DFT results

crystal	space group	method	result	observed
AgTaWO6	Ima2, orthorhombic	r²SCAN+rVV10	density 6.86 g/cm³; energy above competing phases 63 meV/atom; cohesive energy 6.35 eV/atom	-
tetragonal spinel copper chromite	-	DFT-HSE06	net moment 0.00 μB/atom	net moment = 0.104 μB/atom (at 2 K, by SQUID magnetometry, on a powder)